PbCo2(HPO3)3 (R3m): theory against experiment

### Volume
| source | value | notes |
|---|---|---|
| r2SCAN+U | 11.59 Å³/atom | calculated |
| measured | 11.55 Å³/atom | 293 K, diffraction |